Computed values

orthorhombic intermetallic Pt3Cu4Al5 [Cmm2]; DFT-PBEsol; average volume per atom: 14.0 Å^3/atom
gamma-GaSe [R3m], ε_biax = +2.4% in the (0001) plane, all other strains zero; DFT (LDA); lowest zone-center optical phonon frequency (negative if imaginary): 57.28 cm^-1
trigonal ordered CdS0.5Te0.5 [P3m1], ε_biax = +1.5% in the (0001) plane; DFT-HSE06; calculated smallest valence-to-conduction band gap at the same k-point: 0.735 eV
tetragonal intermetallic RuNiAl2 [P4/mmm], shear strain of +4.5% between the [100] and [001] directions; DFT-PBE; lowest zone-center optical phonon frequency (negative if imaginary): 154.3 cm^-1
cubic perovskite YAlO3; DFT-PBE; CBM effective mass: 0.45 m_0
trigonal TiSiC2 [P3m1], P3m1 site ordering, fraction of unlike pairs = 12%; DFT-PBEsol; average volume per atom: 11.6 Å^3/atom
Cd [Fm-3m]; DFT-PBEsol; mass per unit volume: 9.004 g/cm³; mean NN distance: 3.084 angstrom; a: 4.361 angstrom; average nearest-neighbor distance at the 12-coordinate Cd site: 3.084 angstrom; vs observed: Cd (hcp, P63/mmc): density = 8.64 g/cm³ (293 K)
cubic Zr4CN3 [Pm-3m], ε_biax = -4.5% in the (001) plane; DFT-PBEsol; D(E) averaged from about 0.2 eV below to about 0.2 eV above EF: 0.266 states/eV per atom; average of the two in-plane principal stresses (tension taken as positive): -37.81 GPa
hexagonal Sr3GaN3 (strontium gallium nitride) [P63/m]; DFT-PBEsol; calculated smallest valence-to-conduction band gap at the same k-point: 0.672 eV
TiSnSe4 (titanium tin selenide), two-dimensional structure, in-plane strain: -1%, biaxial; LDA (VWN); D(E) averaged from about 0.2 eV below to about 0.2 eV above EF: 0.209 states/eV per atom
hexagonal MnFeSb (manganese iron antimonide) [P-62m]; DFT (LDA); D(E) averaged from about 0.2 eV below to about 0.2 eV above EF: 0.566 states/eV per atom; near-EF spin polarization: -19.50 %; maximum spin magnetic moment on a single atom: 3.275 μB
rhombohedral Li3Ni3TeO8 [R-3m]; PBE+U; total magnetic moment per atom: 0.33 μ_B/atom
Na3Fe3PtO8 [R-3m]; PET-OMat-S (machine-learned potential) (remark: not the ground state); average volume per atom: 11.9 Å^3/atom
rhombohedral CuInTe2 (copper indium telluride) [R3m], ε_biax = +0.8% in the (0001) plane; PET-OMAD-S (machine-learned potential); E(ε) − E(0): 1.129 meV atom⁻¹; average of the two in-plane principal stresses (tension taken as positive): 0.751 GPa
orthorhombic HfSi2O6 [C222]; DFT-PBE; calculated smallest valence-to-conduction band gap at the same k-point: 5.184 eV
trigonal InGa5As5Sb [P3m1], ε_biax = +1.2% in the (0001) plane; DFT-r2SCAN; average volume per atom: 25.2 Å^3/atom
rock salt ZrN [Fm-3m]; DFT-PBE; average volume per atom: 12.1 Å^3/atom; vs observed: volume = 11.99 Å³/atom (diffraction)
rutile IrO2, -3% axial strain in the [110] direction; optB88-vdW; lowest zone-center optical phonon frequency (negative if imaginary): 141.8 cm^-1
hexagonal HfSiO4 [P-6m2], ε_biax = +1% in the (10-10) plane; DFT-r2SCAN; lowest zone-center optical phonon frequency (negative if imaginary): 20.15 cm^-1; mean clamped-ion dielectric constant: 2.162; n_avg (long-wavelength limit, mean over directions): 1.470; vs observed: unstrained HfSiO4 (phase not stated): electronic permittivity = 3.8
Zn2InAlO5 [P63/mmc], -1% biaxial strain in the (0001) plane; r²SCAN+rVV10; calculated energy band gap: 2.09 eV
triclinic LuAgTa4O12 (lutetium silver tantalum oxide) [P-1]; vdW-DF-C09 (remark: doubtful); hole eff. mass (directional harmonic avg.): 1.748 m_0
cubic intermetallic PtCoAl2 [Fm-3m]; DFT-PBEsol (remark: without LO-TO splitting); highest optical phonon frequency at Γ: 332 cm^-1
TiVSi4 [P2/c], -2% uniaxial strain along [100]; CHGNet 0.3.0 (machine-learned potential); E(ε) − E(0): 1.180 meV atom⁻¹; uniaxial stress (tension positive): -1.660 GPa
hexagonal Hf2S (hafnium sulfide) [P63/mmc], at p = 12 GPa; DFT-PBE; average volume per atom: 18.0 Å^3/atom
tetragonal Mg2SO [P4/mmm]; DFT-r2SCAN; average volume per atom: 13.8 Å^3/atom
orthorhombic BeS2 (beryllium sulfide) [Cccm], ε_biax = +3% in the (001) plane; SCAN; calculated smallest valence-to-conduction band gap at the same k-point: 1.407 eV
monoclinic LaAlTa2S8 (lanthanum aluminum tantalum sulfide) [Cm], ε_biax = -3% in the (001) plane, all other strains zero; DFT-PBE; E(ε) − E(0): 19.12 meV atom⁻¹; average of the two in-plane principal stresses (tension taken as positive): -4.481 GPa
tetragonal ZnSnO2 (zinc tin oxide) [P4mm]; RPBE; calculated smallest valence-to-conduction band gap at the same k-point: 1.833 eV
Ba2In2O5 [Ima2], -1.5% uniaxial strain along [100]; DFT-PBEsol; first-shell O bond distance (max.): 2.162 angstrom; ⟨ε⊥⟩: 0.604 %
monoclinic ordered Sn0.5Ge0.5Si2N4 [Pm]; PET-MAD-S 1.6 (machine-learned potential); lowest zone-center optical phonon frequency (negative if imaginary): 84.83 cm^-1
orthorhombic LaGe (lanthanum germanide) [Pnma]; DFT-r2SCAN; mass per unit volume: 6.518 g/cm³; mean NN distance: 2.932 angstrom; a: 8.522 angstrom; b lattice parameter: 4.131 angstrom; c: 6.123 angstrom; average nearest-neighbor distance at the 2-coordinate Ge site: 2.693 angstrom; vs observed: a = 8.467, b = 4.13, c = 6.11 Å (polycrystal, powder X-ray diffraction, on the paper's own axes)
YSc2N3 [P-3m1], -2% uniaxial strain along [0001]; PBEsol0 (remark: doubtful: the step to a band edge, which was taken from another method's bands, may not hold here); calculated energy band gap: 1.39 eV